PET-MAD-S 1.6 (machine-learned potential) run on CoNi2Si6 [Immm, no. 71], -1% strain applied along the [010] axis finished: atomic volume = 12.6 Å³ per atom
PBE+D3(BJ) run on InGaS2 [P-6m2, no. 187], (0001) biaxial strain, ε = +3% finished: ε_zz (z normal to the (0001) plane) = -1.841 %
PBE run on VRe4 [Fmmm, no. 69] finished: electronic DOS in a window of about ±0.2 eV centered on the Fermi energy = 0.948 states/eV per atom
PBEsol run on SnPtTe4, nanosheet, biaxial in-plane strain ε = +2.4% (remark: doubtful: the gap is so narrow that the bands may be crossed or inverted) finished: calculated band-gap energy = 0.03 eV
PBEsol run on O3-type NaCrO2, same cell size and shape as NaMoO2 finished: maximum local spin moment = 2.364 μB
PET-OMat-S (machine-learned potential) run on LuBi2FeO6 [R3, no. 146] finished: minimum optical phonon frequency ω_min at the Γ point (imaginary modes negative) = 74.77 cm⁻¹
PBEsol run on SrCaPbTiO6 [I-4, no. 82], (001) biaxial strain, ε = -1.5% finished: calculated band-gap energy = 1.80 eV
PBE run on Bi2Se3, nanosheet finished: a-axis lattice constant = 4.179 Å, average nearest-neighbour interatomic distance = 2.922 Å, thickness t measured between outermost atomic centres = 7.040 Å
PBEsol run on BiAlSb2 [P-4m2, no. 115] finished: atomic volume = 35.4 Å³ per atom
PET-OMat-S (machine-learned potential) run on Fe [Fm-3m, no. 225] finished: longitudinal wave velocity of the polycrystalline aggregate = 5.190 km/s, speed of sound (shear waves, polycrystal) = 3.336 km/s, θ_D from elastic constants = 500.8 K; vs experimental value: Fe (Im-3m): longitudinal speed of sound 5.85 km/s (plate (bulk) velocity), transverse speed of sound 3.23 km/s (polycrystal, 293 K); Fe (phase not stated): Debye temperature 477 K (from elastic constants, 0 K limit)
PET-OMAD-S (machine-learned potential) run on L12 Pt3Ag finished: arithmetic mean of the Voigt and Reuss shear moduli = 64.84 GPa, modulus of elasticity (Hill average) = 177.1 GPa, elastic stiffness coefficient c11 = 273.2 GPa, elastic stiffness coefficient c12 = 192.2 GPa, elastic stiffness coefficient c44 = 88.88 GPa, ν (Hill average) = 0.365
r2SCAN run on Cr2Mn2C [P4/mmm, no. 123] (remark: doubtful: it includes the strain energy of another functional's geometry) finished: heat of formation = 0.44 eV atom⁻¹
r2SCAN run on Ca3Mn2O5 [Immm] finished: maximum local spin moment = 3.520 μB
PET-OMat-S (machine-learned potential) run on TiSnO4 [Pnc2, no. 30] finished: atomic volume = 11.5 Å³ per atom
LDA run on TaNbAsP [Imm2, no. 44], external pressure of 2.5 GPa finished: atomic volume = 16.0 Å³ per atom
PBEsol run on LaY2N3 [P-3m1, no. 164] finished: bulk modulus B_0 = 155 GPa
CHGNet 0.3.0 (machine-learned potential) run on HfB2 [P6/mmm], on the lattice of AlB2 finished: minimum optical phonon frequency ω_min at the Γ point (imaginary modes negative) = 375.1 cm⁻¹
PET-OMat-S (machine-learned potential) run on Ag2Cd [Immm, no. 71] finished: atomic volume = 18.9 Å³ per atom
r2SCAN run on TaAsBr, nanosheet (remark: doubtful) finished: electron work function = 4.04 eV
r2SCAN run on TiSiO4 [P2, no. 3], ε_biax = -1.5% in the (001) plane, all other strains zero (remark: doubtful) finished: CBM effective mass = 5.94 m₀
MACE-MPA-0 (machine-learned potential) run on TaVO5 [P21/m, no. 11], external pressure of 5 GPa finished: atomic volume = 13.0 Å³ per atom; vs experimental value: TaVO5 (Pnma) at ambient pressure: volume 16.19 Å³/atom (diffraction)
PBE run on Ga3AlP2As2 [Pmm2, no. 25], +2% strain applied along the [001] axis finished: E_strain = 2.246 meV atom⁻¹, applied uniaxial stress (σ > 0 for tension) = 1.715 GPa
PBEsol run on MnFe3N [Pm-3m, no. 221], -1% strain applied along the [110] axis finished: spin polarization near the Fermi level = -13.25 %, maximum local spin moment = 3.505 μB, E_strain = 0.362 meV atom⁻¹, applied uniaxial stress (σ > 0 for tension) = -0.896 GPa
MACE-MPA-0 (machine-learned potential) run on CaHfAs2 [R-3m, no. 166] finished: bulk modulus B_0 = 72 GPa
PBEsol run on MnCoPt3Pd3 [P-4m2, no. 115], -1.2% strain applied along the [001] axis finished: electronic DOS in a window of about ±0.2 eV centered on the Fermi energy = 1.335 states/eV per atom, spin polarization near the Fermi level = -35.03 %, maximum local spin moment = 3.957 μB
PBEsol run on Cd6SeTe5 [Cm, no. 8] finished: heat of formation = -0.40 eV atom⁻¹
PBEsol run on Cr2MoO9 [P4/mmm, no. 123], external pressure of 5 GPa (remark: doubtful) finished: electronic DOS in a window of about ±0.4 eV centered on the Fermi energy = 0.467 states/eV per atom
PBE run on Si3Sn [P-4m2, no. 115] finished: bulk modulus B_0 = 70 GPa
r2SCAN run on InGaV2O8 [P-3m1, no. 164] finished: maximum local spin moment = 0.000 μB
PBE run on SnSiO4 [F-43m], on the lattice of GeSiO4 (remark: doubtful) finished: calculated E_g^dir = 4.273 eV
PBE run on TaNbO5 [Pmm2, no. 25], -0.5% strain applied along the [001] axis finished: a-axis lattice constant = 3.863 Å, b-axis lattice constant = 7.476 Å, c-axis length = 6.190 Å, ρ = 6.573 g/cc, average nearest-neighbour interatomic distance = 1.940 Å, minimum first-shell coordination distance d_min of O = 1.906 Å
EAM (force field) run on Fe2Pt3AuNi2 [Pmm2] finished: arithmetic mean of the Voigt and Reuss shear moduli = 51.93 GPa, modulus of elasticity (Hill average) = 143.2 GPa, ν (Hill average) = 0.378, longitudinal wave velocity of the polycrystalline aggregate = 4.061 km/s, speed of sound (shear waves, polycrystal) = 1.796 km/s, θ_D from elastic constants = 256.4 K